## Pb3ZrTi2O9 (Pm), +0.8% biaxial strain in the (010) plane
r2SCAN results
theoretical bandgap energy: 2.55 eV

## NbWMo2S8 (Imm2, no. 44), biaxial ε∥ = +1.5%, (010) plane
r2SCAN results
remark: doubtful
density of states within about 0.4 eV of the Fermi energy: 0.215 states/eV per atom

## TaVO5 (I4mm)
PBEsol results
remark: doubtful: it includes the strain energy of another functional's geometry
heat of formation: -2.49 eV/atom

## MnZnO2 (P3m1, no. 156), uniaxially strained by +1.6% along [1-100]
MACE-MPA-0 (machine-learned potential) results
remark: not the ground state
cell volume per atom: 13.3 Å3/atom

## ZrOS (P2_13, no. 198)
PBEsol results
cell volume per atom: 15.3 Å3/atom
observed: volume 15.40 Å³/atom (diffraction)

## NaLiIr2O4 (P2/m, no. 10), biaxial ε∥ = -1.2%, (010) plane
PBE results
cell volume per atom: 10.7 Å3/atom

## HfZrCr3N5 (Imm2, no. 44)
PET-OMat-S (machine-learned potential) results
heat of formation: -0.97 eV/atom

## Eu2STe (P4/mmm, no. 123), uniaxially strained by +1% along [001]
PBE results
total magnetic moment per atom: 3.49 μB/atom

## Ba2CuS3 (P-6, no. 174), P = 3 GPa
PBE results
total magnetic moment per atom: 0.16 μB/atom

## Mg2Cd6S3Se5 (Cm, no. 8), biaxial ε∥ = -2%, (001) plane
r2SCAN results
conduction-band effective mass: 0.15 m_0

## FeBr3 (R-3, no. 148)
HSE03 results
theoretical smallest direct gap: 2.117 eV
largest local magnetic moment (spin contribution): 4.027 μB
observed: ordered moment 4.9 μB (single crystal, for Fe, 4.8 K, single-crystal neutron diffraction)

## Sn2AsF (Pmn2_1, no. 31), P = 1 GPa
rev-vdW-DF2 results
unit cell dimension a: 3.977 angstrom
unit-cell parameter b: 9.778 angstrom
unit cell dimension c: 5.047 angstrom
crystal density: 5.607 g/cm³
mean nearest-neighbor separation: 2.510 angstrom
minimum first-shell coordination distance d_min of As: 2.667 angstrom

## SnSi9 (I-4m2, no. 119), uniaxially strained by -1% along [001]
PET-MAD-S 1.6 (machine-learned potential) results
remark: without LO-TO splitting
highest-frequency Γ mode without LO–TO splitting: 499 cm⁻¹

## 2H-AlP, uniaxially strained by +3% along [11-20]
PBEsol results
remark: without LO-TO splitting
highest-frequency Γ mode without LO–TO splitting: 426 cm⁻¹

## Ti3CN2 (Fmmm, no. 69)
LDA (VWN) results
density of states within about 0.4 eV of the Fermi energy: 0.343 states/eV per atom

## SnSeS (P1, no. 1), biaxial ε∥ = +0.5%, (001) plane
LDA results
cell volume per atom: 23.2 Å3/atom